{"formula": "Cu2HgSiSe4", "sg": "I-42m", "xc": "Boltzmann equation in r2SCAN+rVV10", "off-diagonal share of the lattice thermal conductivity at 300 K from r2SCAN Boltzmann transport [%]": 8.26, "lattice thermal conductivity anisotropy ratio κ_max/κ_min at 300 K (BTE, r2SCAN)": 1.39, "lattice contribution to the thermal conductivity along the least conducting axis at 300 K, calculated by solving the BTE with the r²SCAN functional [W/mK]": 1.04, "average relative linewidth ⟨Γ/ω⟩ at 300 K from the r2SCAN phonon Boltzmann equation [%]": 3.80, "isotropic average of the lattice thermal conductivity tensor at 300 K (Boltzmann transport, r2SCAN meta-GGA) [W/mK]": 1.31}
{"formula": "orthorhombic Sc2SeS2", "sg": "Immm, No. 71", "xc": "Boltzmann equation in r2SCAN+rVV10", "off-diagonal share of the lattice thermal conductivity at 300 K from r2SCAN Boltzmann transport [%]": 1.44, "lattice thermal conductivity anisotropy ratio κ_max/κ_min at 300 K (BTE, r2SCAN)": 1.80, "lattice contribution to the thermal conductivity along the least conducting axis at 300 K, calculated by solving the BTE with the r²SCAN functional [W/mK]": 7.55, "average relative linewidth ⟨Γ/ω⟩ at 300 K from the r2SCAN phonon Boltzmann equation [%]": 1.35, "isotropic average of the lattice thermal conductivity tensor at 300 K (Boltzmann transport, r2SCAN meta-GGA) [W/mK]": 10.52}
{"formula": "orthorhombic CaSnO3", "xc": "Boltzmann equation in r2SCAN", "off-diagonal share of the lattice thermal conductivity at 300 K from r2SCAN Boltzmann transport [%]": 7.86, "lattice thermal conductivity anisotropy ratio κ_max/κ_min at 300 K (BTE, r2SCAN)": 1.07, "lattice contribution to the thermal conductivity along the least conducting axis at 300 K, calculated by solving the BTE with the r²SCAN functional [W/mK]": 6.58, "average relative linewidth ⟨Γ/ω⟩ at 300 K from the r2SCAN phonon Boltzmann equation [%]": 1.96, "κl,avg at T = 300 K (r²SCAN) [W/mK]": 6.86, "observed": "thermal conductivity 3.33 W/(m K) (338.6 K, specimen density 5.08 g/cm3, 0.57% water absorption)"}
{"formula": "orthorhombic AgTa3O8", "sg": "Ibam, No. 72", "xc": "Boltzmann equation in r2SCAN", "off-diagonal share of the lattice thermal conductivity at 300 K from r2SCAN Boltzmann transport [%]": 25.17, "r2SCAN anisotropy ratio (max/min) of the lattice thermal conductivity κL at 300 K": 1.39, "r2SCAN phonon thermal conductivity κph in the direction of poorest heat conduction at 300 K [W/mK]": 2.63, "mean relative phonon linewidth at 300 K (r2SCAN) [%]": 3.3, "isotropic average of the lattice thermal conductivity tensor at 300 K (Boltzmann transport, r2SCAN meta-GGA) [W/mK]": 3.04}
{"formula": "tetragonal CuZn2GaTe4", "sg": "I-42m, No. 121", "xc": "Boltzmann equation in r2SCAN", "off-diagonal share of the lattice thermal conductivity at 300 K from r2SCAN Boltzmann transport [%]": 1.00, "lattice thermal conductivity anisotropy ratio κ_max/κ_min at 300 K (BTE, r2SCAN)": 1.01, "lattice contribution to the thermal conductivity along the least conducting axis at 300 K, calculated by solving the BTE with the r²SCAN functional [W/mK]": 12.13, "average relative linewidth ⟨Γ/ω⟩ at 300 K from the r2SCAN phonon Boltzmann equation [%]": 1.00, "κl,avg at T = 300 K (r²SCAN) [W/mK]": 12.2}
{"formula": "calcite-type ScBO3", "xc": "Boltzmann equation in r2SCAN", "off-diagonal share of the lattice thermal conductivity at 300 K from r2SCAN Boltzmann transport [%]": 2.30, "lattice thermal conductivity anisotropy ratio κ_max/κ_min at 300 K (BTE, r2SCAN)": 1.07, "lattice contribution to the thermal conductivity along the least conducting axis at 300 K, calculated by solving the BTE with the r²SCAN functional [W/mK]": 17.15, "average relative linewidth ⟨Γ/ω⟩ at 300 K from the r2SCAN phonon Boltzmann equation [%]": 1.09, "isotropic average of the lattice thermal conductivity tensor at 300 K (Boltzmann transport, r2SCAN meta-GGA) [W/mK]": 17.93, "r2SCAN orientationally averaged lattice thermal conductivity κ_lat for 20 nm grains at 300 K [W/mK]": 7.47, "observed": "thermal conductivity 23 W/(m K) (along c, 300 K, absolute steady-state longitudinal heat flow)"}
{"formula": "monoclinic Cu2Al2Te3Se", "sg": "C2, No. 5", "xc": "Boltzmann equation in r2SCAN", "off-diagonal share of the lattice thermal conductivity at 300 K from r2SCAN Boltzmann transport [%]": 0.92, "lattice thermal conductivity anisotropy ratio κ_max/κ_min at 300 K (BTE, r2SCAN)": 1.15, "lattice contribution to the thermal conductivity along the least conducting axis at 300 K, calculated by solving the BTE with the r²SCAN functional [W/mK]": 7.08, "average relative linewidth ⟨Γ/ω⟩ at 300 K from the r2SCAN phonon Boltzmann equation [%]": 1.44, "κl,avg at T = 300 K (r²SCAN) [W/mK]": 7.67}
{"formula": "arsenopyrite-type RuSbTe", "xc": "Boltzmann equation in r2SCAN+rVV10", "off-diagonal share of the lattice thermal conductivity at 300 K from r2SCAN Boltzmann transport [%]": 0.51, "lattice thermal conductivity anisotropy ratio κ_max/κ_min at 300 K (BTE, r2SCAN)": 1.12, "lattice contribution to the thermal conductivity along the least conducting axis at 300 K, calculated by solving the BTE with the r²SCAN functional [W/mK]": 17.73, "average relative linewidth ⟨Γ/ω⟩ at 300 K from the r2SCAN phonon Boltzmann equation [%]": 0.23, "isotropic average of the lattice thermal conductivity tensor at 300 K (Boltzmann transport, r2SCAN meta-GGA) [W/mK]": 19.02}